Computed values

DFT-PBEsol predicts that lithium manganese dioxide (#160) (remark: not the ground state; doubtful: it includes the strain energy of another functional's geometry) has a formation energy of -1.75 eV atom⁻¹. When LiMnO2 (Pmmn) is measured, the formation enthalpy is -839.4 kJ/mol (powder, 300 K). GFN1-xTB (tight binding) predicts that Al7N2P3As2 (#8) has a bulk modulus B of 70 GPa. DFT-r2SCAN gives the magnesium manganese sulfide MgMn4S6 (#148) a N(E) within ~0.4 eV of EF of 0.485 states/eV per atom, a spin polarization ratio near the Fermi energy of -11.26 % and a maximum local spin moment of 3.822 μB. DFT-PBEsol gives the W-Mn compound W3Mn (#223) (remark: doubtful) a computed band gap Eg of 0.00 eV. AM05 predicts that PbSe (Cmcm) (on the lattice of PbS) (remark: doubtful) has a computed minimum vertical band gap of 0.892 eV. When unstrained PbSe (rocksalt, Fm-3m) is measured, the smallest direct gap is 0.29 eV (300 K). DFT-PBEsol predicts that aphthitalite (K1.5Na0.5SO4) (remark: doubtful) has a harmonic mean of the directional hole effective masses of 5.206 mₑ. DFT-PBEsol predicts that ordered In0.5Ga0.25Al0.25N (#82) has a computed minimum vertical band gap of 0.950 eV. MACE-MPA-0 (machine-learned potential) predicts that TaNbN2 (Ama2) (-1.6% biaxial strain in the (100) plane) has an E_strained − E_unstrained of 14.22 meV/atom and an average of the two in-plane principal stresses (tension taken as positive) of -13.32 GPa.